r2SCAN+rVV10 predicts that Ca₄Pt₂FeNiN₂ (space group I4/mmm) has a net magnetic moment μ of 0.20 μB/atom.
DFT-PBEsol gives PbSn₄Se₅ (space group C2/m) a Hill shear modulus of 31.70 GPa, a modulus of elasticity (Hill average) of 79.78 GPa, a Poisson's ratio from the Hill-averaged bulk and shear moduli of 0.258, a longitudinal sound speed in the polycrystalline material of 3.812 km s⁻¹, a polycrystalline shear wave velocity of 2.176 km s⁻¹ and a Debye temperature from elastic wave velocities of 240.8 K.
vdW-DF gives La₂ScCu (space group P4mm) an E_form of -0.05 eV/atom.
optB86b-vdW gives ordered In₀.₅Al₁.₅NAs (space group P3m1) a V/N of 17.7 Å³/atom.
r2SCAN+D3(BJ) predicts that Zr₃S₃SeTe₂ (space group Cm) ((001)-plane biaxial strain: +1.5%) has a ΔE vs. the undeformed cell of 5.405 meV per atom and a ⟨σ_∥⟩ (tension positive) of 2.149 GPa.
SG4 predicts that RuPdSi2 (space group P4/mmm) has a V/N of 13.0 Å³/atom.
DD-PBE0 gives ordered Mg₀.₁₂₅Cd₀.₈₇₅S₀.₁₂₅Se₀.₈₇₅ (space group P3m1) ((0001)-plane biaxial strain: -1.5%) a computed band gap E_g of 1.77 eV.
PET-OMat-S (machine-learned potential) gives SnSi3 (space group Pmmn) (-2.25% biaxial strain in the (010) plane, other dimensions held) (remark: without LO-TO splitting) a maximum zone-center phonon frequency (no LO-TO splitting) of 506 cm-1.
DFT (LDA) gives CdGa₂SiAs₄ (space group I4̄2m) a Debye temperature from elastic wave velocities of 322.9 K.
DFT-PBEsol gives ordered MgSe₀.₂Te₀.₈ (space group I4̄m2) ((001)-plane biaxial strain: -3%) a V/N of 31.2 Å³/atom.
Tersoff (force field) gives SiGe (space group Fmmm) (at 3 GPa) (remark: doubtful: it relaxed to a cell whose proportions differ from the given one's by over 8%) a V/N of 21.7 Å³/atom.
GFN1-xTB (tight binding) gives ordered AlP₀.₅As₀.₂₅Sb₀.₂₅ (space group I4̄2m) a Hill shear modulus of 29.67 GPa, a modulus of elasticity (Hill average) of 77.95 GPa, an elastic constant C11 of 96.93 GPa, an elastic constant C12 of 57.97 GPa, an elastic constant C13 of 55.67 GPa and an elastic constant C33 of 94.50 GPa.
DFT-r2SCAN predicts that M'-YTaO4 (space group P2/c) has a unit cell dimension a of 5.115 angstrom, a b-axis lattice constant of 5.459 angstrom, a c of 5.305 angstrom, a mass density of 7.532 g/cc, a mean nearest-neighbour (NN) spacing of 1.974 angstrom and an angle β between the conventional lattice vectors a and c of 96.47 degrees. When it is measured, a = 5.108 Å (powder XRD, on the paper's own axes). When YTaO4 (M' monoclinic, P2/c) is measured, the density is 7.55 g/cm³ (lightly doped phosphor).
PET-OMat-S (machine-learned potential) predicts that Co2B (space group I4/mcm) (at 8 GPa) has a frequency of the lowest Γ-point optical mode (negative values denote imaginary frequencies) of 174.1 cm-1.
PET-OMat-S (machine-learned potential) gives MgCdSnSe₂S (space group Cm) a polycrystalline shear wave velocity of 2.200 km s⁻¹ and a Debye temperature from elastic wave velocities of 256.4 K.
DFT-r2SCAN gives ordered Cd₀.₅Hg₀.₅Se₀.₅Te₀.₅ (space group Pm) an avg. distance from Se to its 4 NNs of 2.697 angstrom.
rev-vdW-DF2 predicts that ScZn₃ (space group Pm3̄m) (remark: doubtful: it includes the strain energy of another functional's geometry) has an E_form of -0.28 eV/atom.
DFT-HSE06 gives cubic trihafnium tetranitride (space group I4̄3d) (-1.5% [110] uniaxial strain) a frequency of the lowest Γ-point optical mode (negative values denote imaginary frequencies) of 95.92 cm-1.
DFT-HSE06 predicts that PdAuIn₂ (space group Immm) has a V/N of 18.7 Å³/atom.
DFT-PBEsol predicts that LaNiSi₂ (space group R3̄m) (at the lattice parameters of SrNiSi₂) (remark: without LO-TO splitting) has a maximum zone-center phonon frequency (no LO-TO splitting) of 319 cm-1.
DFT-r2SCAN predicts that Ge5S2Se2Te (space group R3m) has a frequency of the lowest Γ-point optical mode (negative values denote imaginary frequencies) of 35.98 cm-1.
DFT-HSE06 gives Ga₇P₃As₂Sb₂ (space group R3m) a V/N of 23.4 Å³/atom.
PET-OMAD-S (machine-learned potential) predicts that MgZn₂SSe₂ (space group I4̄m2) (remark: without LO-TO splitting) has a maximum zone-center phonon frequency (no LO-TO splitting) of 334 cm-1.
rev-vdW-DF2 predicts that Ba2SrIn2As2P2 (space group Cm) (remark: doubtful: it includes the strain energy of another functional's geometry) has an excess enthalpy over a mechanical mixture of C2/m Ba₂SrIn₂As₄ and C2/m Ba₂SrIn₂P₄ of 4.498 meV per atom.